Simulation summary

## Ta2NbVO10 [Pm]
DFT-LDA results
hole eff. mass (directional harmonic avg.): 1.920 m_0

## ordered Ge0.5Si0.5O2 [P21], +0.8% axial strain in the [001] direction
DFT (PBEsol) results
electron band mass: 0.56 m_0

## ordered Nb0.5Ta0.5Co3 [P4/mmm]
DFT (PBE) results
density of electronic states g(E) within roughly 0.2 eV on either side of the Fermi level: 1.057 states/eV per atom

## ZrTe2, sheet
AM05 results
density of electronic states g(E) within roughly 0.2 eV on either side of the Fermi level: 0.331 states/eV per atom

## hcp Al [P63/mmc]
DFT (PBEsol) results
elastic stiffness c13: 56.88 GPa
elastic stiffness c33: 121.4 GPa
elastic stiffness c44: 13.99 GPa
ν (Hill average): 0.370
aggregate compressional wave velocity VP: 6.306 km s⁻¹
vt (polycrystal): 2.862 km s⁻¹
observed: Al (Fm-3m): Poisson's ratio 0.34 (bulk), longitudinal speed of sound 6.26 km/s (from measured elastic properties), transverse speed of sound 3040 m/s (298 K, rolled)

## PdCoB2 [P21/m]
SCAN results
remark: doubtful: it includes the strain energy of another functional's geometry
formation energy from the elements: -0.09 eV/atom

## ZrTi2VC4 [Pmmm], under biaxial strain of -1.2% in the (001) plane
DFT (PBE) results
a: 3.061 Å
lattice constant b: 4.358 Å
c: 6.255 Å
mass density: 5.690 g/cm^3
average nearest-neighbor distance ⟨dNN⟩: 2.140 Å
shortest Ti–neighbor distance in the first coordination shell: 2.152 Å

## cubic perovskite BaTiO3
MACE-MPA-0 (machine-learned potential) results
isotropic shear modulus μ (Hill approximation): 104.8 GPa
Young's modulus (Voigt–Reuss–Hill average): 261.5 GPa
elastic stiffness c11: 285.4 GPa
elastic stiffness c12: 115.9 GPa
elastic stiffness c44: 120.9 GPa
ν (Hill average): 0.247
observed: Young's modulus 120 GPa (cubic, ceramic, above Tc), C11 214 GPa (cubic), C12 140 GPa (cubic), C44 119 GPa (cubic); BaTiO3 (P4mm): Poisson's ratio 0.3 (ceramic, poled, 5.55 g/cm3); BaTiO3 (tetragonal, P4mm): shear modulus 67 GPa (polycrystal, 293 K, isotropic average from single-crystal data)

## ZrTaN2 [P-6]
SevenNet-l3i5 (machine-learned potential) results
bulk modulus K: 271 GPa

## KFeCrF6 [Imma]
PBE+U results
net magnetization: 0.00 μB per atom

## 1T-HfS2 [P-3m1], +2% uniaxial strain along [1-100]
PBE+D3(BJ) results
hole eff. mass (directional harmonic avg.): 0.673 m_0
elastic strain energy: 3.545 meV atom⁻¹
σ_uniaxial (tensile > 0): 2.705 GPa

## ordered W0.75Mo0.25Se2 [Pmm2], -1.6% axial strain in the [100] direction
rev-vdW-DF2 results
theoretical Eg (direct): 1.056 eV

## WTiSe3Te, isolated sheet, in-plane strain: -1.5%, biaxial
DFT (PBE) results
theoretical E_gap: 0.00 eV

## YPtBi [F-43m], +1.6% uniaxial strain along [001], other dimensions held
HSE03 results
theoretical E_gap: 0.00 eV

## Sr2OBr2 [Cmmm], with the lattice vectors of Sr2OCl2
DFT (PBE) results
theoretical Eg (direct): 3.449 eV

## AgCuPdSn [R3m], under 6 GPa
r2SCAN meta-GGA results
a: 4.447 Å
c: 21.87 Å
mass density: 10.55 g/cm^3
average nearest-neighbor distance ⟨dNN⟩: 2.631 Å
shortest Ag–neighbor distance in the first coordination shell: 2.576 Å
maximum first-shell bond length around silver: 3.342 Å

## LaLuAl2O6 [R32], +2.4% biaxial strain in the (0001) plane, other dimensions held
PET-MAD-S 1.6 (machine-learned potential) results
elastic strain energy: 18.18 meV atom⁻¹
average in-plane normal stress (+ tensile, − compressive): 11.10 GPa

## Li2O [Pn-3m]
PBE+D3 results
remark: without LO-TO splitting
highest-frequency Γ mode without LO–TO splitting: 782 cm^-1
observed: Li2O (antifluorite, Fm-3m): highest zone-centre phonon 520 cm⁻¹ (powder, Raman spectroscopy)

## ordered Mg0.25Zn0.75O [Cm], under 2.5 GPa
DFT (PBEsol) results
maximum first-shell bond length around zinc: 1.982 Å
relative change in volume ΔV/V0: -1.710 %

## ordered In0.25Ga0.75Se [P3m1], -1.5% biaxial strain parallel to (0001), zero out-of-plane strain
HSE06@PBE results
theoretical E_gap: 1.53 eV

## alpha-NaS
DFT (PBEsol) results
theoretical E_gap: 0.71 eV

## AgNiAsCl [R3m], under biaxial strain of +0.8% in the (0001) plane
DFT (PBEsol) results
atomic volume: 17.8 Å^3/atom

## TiGe2 [I4/mmm]
DFT (PBEsol) results
density of electronic states g(E) within roughly 0.2 eV on either side of the Fermi level: 0.916 states/eV per atom
mean Fermi velocity ⟨vF⟩: 4.248 10⁵ m/s

## HfO2 [P42/nmc]
DFT (PBE) results
a: 3.589 Å
c: 5.229 Å
mass density: 10.38 g/cm^3
observed: HfO2 (phase not stated): density 10.108 g/cm³ (X-ray diffraction)